Simulation summary

r2SCAN meta-GGA predicts that BeAl2GeN4 in Pmn2_1, orthorhombic (temperature: 300, grain: 20) has a r2SCAN Boltzmann-transport lattice thermal conductivity κ_l along the best-conducting direction at 300 K of 78.90 W/m·K, an average LTC at 300 K excluding isotope scattering, from r2SCAN Boltzmann transport calculations of 84.62 W/m·K, a 4-phonon to total scattering rate ratio for heat-carrying modes (phonon BTE, r2SCAN, 300 K) of 1.4 %, a MFP below which phonons contribute 50% of κ_lat at 300 K (r²SCAN, BTE) of 309.8 nm, a lattice thermal conductivity along the a axis at 300 K from the Boltzmann transport equation with r2SCAN of 78.90 W/m·K and a κ_L along b at 300 K (r2SCAN, phonon BTE) of 74.84 W/m·K.
Measurements on LiGaO2 (Pna21) find a thermal conductivity of 17 W/(m K) (single crystal, 295 K, 3-omega). r2SCAN meta-GGA gives LiGaO2 in I-42d, tetragonal (temperature: 300) a c-axis κ_lat at 300 K from first-principles Boltzmann transport (r²SCAN) of 32.27 W/m·K.
r2SCAN meta-GGA predicts that Zn3Ga4N6 in Pnnm, orthorhombic has a modulus of rigidity (G) of 37 GPa and an E-modulus of 96 GPa.
DFT (PBEsol) predicts that the (111) surface of IrBe2Al in Fm-3m has an electron work function of 4.14 eV.
r2SCAN meta-GGA predicts that NaMnSe2 in R-3m, rhombohedral has a theoretical density of 4.58 g/cm^3, an energy of cohesion of 3.35 eV/atom and a Fermi-level density of states of 0.401 per eV per atom.
Measurements on CaGa2O4 (P21/c) find a volume of 13.29 Å³/atom (diffraction). r2SCAN meta-GGA gives CaGa2O4 in Fd-3m a volume per atom of 11.7 Å3/atom.
rev-vdW-DF2 predicts that Sn2SbTe in R-3m, rhombohedral has a net spin moment of 0.00 μB per atom.
r2SCAN+rVV10, from the optical spectrum predicts that Mg2Zr3N5 in C2/m, monoclinic has a conduction-electron plasma energy of 3.71 eV.
r2SCAN meta-GGA predicts that Mg4Sc2Zr3N9 in Immm, orthorhombic has an incompressibility of 196 GPa.
r2SCAN meta-GGA predicts that HfTa4MoAs6 in P-6m2, hexagonal (remark: the magnetic order is undecided) has a net spin moment of 0.02 μB per atom.
r2SCAN meta-GGA gives Sr4RuO6 in R-3c, rhombohedral a modulus of rigidity (G) of 56 GPa and an E-modulus of 143 GPa.
HSE06 hybrid DFT predicts that ScGaTeO6 in P4_2nm, tetragonal (temperature: 300) has a lattice thermal conductivity along the c axis at 300 K (BTE, HSE06) of 14.91 W/m·K.
r2SCAN meta-GGA predicts that the ordered Cs2Ga0.5Al0.5Bi2 (110) surface in P2_1/m, monoclinic has an E_vac − E_VBM of 3.09 eV.
r2SCAN meta-GGA gives V2Co3Sn2 in I4/mmm, tetragonal (remark: the magnetic order is undecided) a maximum local magnetic moment of 1.63 Bohr magnetons, a saturation magnetization of 0.01 T, an abs(P(E_F)) of 0.00 % and a FM stabilisation energy against the most favourable competing order of -1 meV per magnetic atom.
r2SCAN+U gives Pb2FeTaO6 in I4mm, tetragonal an E_form of -2.10 eV/atom.
r2SCAN meta-GGA gives Be2AsN3 in Imm2, orthorhombic (temperature: 300) a r2SCAN Boltzmann-transport lattice thermal conductivity κ_l along the best-conducting direction at 300 K of 197.13 W/m·K, an average LTC at 300 K excluding isotope scattering, from r2SCAN Boltzmann transport calculations of 123.93 W/m·K, a 4-phonon to total scattering rate ratio for heat-carrying modes (phonon BTE, r2SCAN, 300 K) of 2.0 %, a MFP below which phonons contribute 50% of κ_lat at 300 K (r²SCAN, BTE) of 167.9 nm, a lattice thermal conductivity along the a axis at 300 K from the Boltzmann transport equation with r2SCAN of 197.13 W/m·K and a κ_L along b at 300 K (r2SCAN, phonon BTE) of 88.08 W/m·K.